Crystal & Space group & Case & Method & Remark & Electron effective mass m* [m_0] & expt. \\
\hline
BaMg₂Si₂O₇ & C2/c, no. 15 & uniaxial strain ε = -2% along [100] & r2SCAN+D3(BJ)-ATM+SOC & - & 0.43 & - \\
C₄H₁₂Si & Pnma, no. 62 & at a pressure of 4 GPa & r2SCAN+D3(BJ) & - & 0.60 & - \\
33R-SiC & - & +2.4% biaxial strain in (10-10), no Poisson relaxation & PBEsol & - & 0.49 & unstrained SiC (α, wurtzite, P63mc): electron mass 0.6 m_e \\
Ge₂SnO₄ & C2/m, no. 12 & - & PBEsol & - & 0.41 & - \\
BaAgCuSe₂ & Cmme, no. 67 & - & HSE06 & doubtful & 0.46 & - \\
C₂H₆Cd & P2₁/c, no. 14 & - & r2SCAN+D3(BJ) & - & 0.76 & - \\
corundum-type Ga₂O₃ & - & - & HSE06 & - & 0.25 & Ga2O3 (alpha (corundum, rhombohedral), R-3c): electron mass 0.297 m_e (film, in the basal plane, infrared ellipsometry) \\
Sr₄SeTe₃ & Cmmm, no. 65 & uniaxial ε_[100] = +2.4%, ε⊥ = 0 & MVS & doubtful & 0.37 & - \\